Simulation summary

GGA-PBE gives Mg2SnGeO6 in R3 (-1% [11-20] uniaxial strain) a mean atomic volume of 10.8 Å3/atom.
revTPSS gives YScB2S6 in R-3 a mean atomic volume of 20.6 Å3/atom.
PET-OMAD-S (machine-learned potential) gives hcp aluminum in P63/mmc a mean atomic volume of 16.3 Å3/atom. Experiment gives Al (Fm-3m) a volume of 16.60 Å³/atom (diffraction).
optB86b-vdW gives rutile stannic oxide in P42/mnm (at a pressure of 4 GPa) a mean atomic volume of 12.1 Å3/atom. Experiment gives SnO2 (P42/mnm) at ambient pressure a volume of 11.91 Å³/atom (diffraction).
rev-vdW-DF2 predicts that NbWTe4 in P-6m2 has a mean atomic volume of 26.0 Å3/atom.
PBE+D3(BJ) predicts that Nb2SSe3 in P-6m2 has a mean atomic volume of 20.6 Å3/atom.
GFN1-xTB (tight binding) predicts that AlP in P-6m2 has a mean atomic volume of 18.2 Å3/atom.
PBE+D3 predicts that Ca2SrSnF8 in P4mm has a mean atomic volume of 16.0 Å3/atom.
CHGNet 0.3.0 (machine-learned potential) predicts that CoPd3Cu2Sn6 in P-3m1 (-2% [0001] uniaxial strain) has a mean atomic volume of 19.6 Å3/atom.
GGA-PBEsol gives Pb2CGe in Pm a mean atomic volume of 21.7 Å3/atom.
rev-vdW-DF2 predicts that WSnSe4 in P3m1 has a mean atomic volume of 23.6 Å3/atom.
SevenNet-0 (machine-learned potential) predicts that fluorite-type strontium bromide has a mean atomic volume of 34.7 Å3/atom. In experiments on SrBr2 (P4/n), the volume is 32.08 Å³/atom (diffraction).
LDA predicts that TiNiGa in P-62m has a mean atomic volume of 13.0 Å3/atom. As measured, TiNiGa (P-62m) has a volume of 14.08 Å³/atom (diffraction).
PET-OMat-S (machine-learned potential) predicts that NiCo2B in Pnma (biaxially strained by +2.25% in the (001) plane) has a mean atomic volume of 9.6 Å3/atom.
GGA-PBEsol predicts that GeSc2Te4 in I-4m2 (biaxially strained by +2.4% in the (001) plane) has a mean atomic volume of 29.2 Å3/atom.
r²SCAN gives LiLaV2O7 in I-4m2 a mean atomic volume of 11.7 Å3/atom.
PET-MAD-S 1.6 (machine-learned potential) predicts that Mo6RhPt in P4/mmm has a mean atomic volume of 15.3 Å3/atom.
optB88-vdW predicts that elemental silver in R-3m has a mean atomic volume of 18.3 Å3/atom. Measurements on Ag (Fm-3m) find a volume of 16.87 Å³/atom (diffraction).
r²SCAN predicts that CaSrSn2Se6 in Imm2 has a mean atomic volume of 28.0 Å3/atom.
GFN1-xTB (tight binding) gives Ga4NPAs2 in Pmm2 (remark: doubtful: it relaxed to a cell whose proportions differ from the given one's by over 8%) a mean atomic volume of 26.4 Å3/atom.
PET-OMat-S (machine-learned potential) predicts that BaMgTe2O7 in Ama2 (+3% [100] uniaxial strain) has a mean atomic volume of 15.0 Å3/atom. Experimentally, unstrained BaMgTe2O7 (Ama2) has a volume of 14.04 Å³/atom (296 K, diffraction).
r²SCAN gives Cs3TaO8 in I-42m a mean atomic volume of 19.1 Å3/atom.
optB88-vdW predicts that 2H-WSe2 in P63/mmc (-1.2% uniaxial strain along [0001]) has a mean atomic volume of 21.3 Å3/atom. In experiments on unstrained WSe2 (P63/mmc), the volume is 20.15 Å³/atom (diffraction).
PBE+U predicts that MnNi2Sn3O9 in C2/c has a mean atomic volume of 11.9 Å3/atom.